Calculated properties

DFT (PBEsol) run on CuAu-ordered silver indium diselenide finished: volume = 27 Å³/atom; vs lab value: AgInSe2 (I-42d): volume = 27.00 Å³/atom (diffraction)